Computed values

Calculations on orthorhombic Fe₂SeS₂ (space group Imm2, no. 44) with r²SCAN+rVV10 yield a cell volume per atom of 21 Å^3/atom.
With optB86b-vdW, we obtain for orthorhombic TlSnSeCl (space group Pmmn, no. 59) a crystal density of 6.41 g cm⁻³ and a ΔE vs. competing phases of 19 meV per atom.
With a Pourbaix diagram (r²SCAN+rVV10, with tabulated energies of ions and oxides), we obtain for monoclinic V₂O₅ (divanadium pentoxide) (space group C2/c, no. 15) (pH: 7) a thermodynamic driving force for aqueous decomposition at pH 7 and a potential of 1.23 V of 0.10 eV atom⁻¹, a fraction of atoms, not counting oxygen and hydrogen, that pass into solution or the gas phase at pH 7 and a potential of 1.23 V of 100 % and a volume of O-bearing solid corrosion products normalized to the volume of material consumed (pH 7, 1.23 V) of 0.0.
With r²SCAN, we obtain for cubic Mg₄Pt₃Sb₄ (space group P4̄3m, no. 215) a cell volume per atom of 22 Å^3/atom.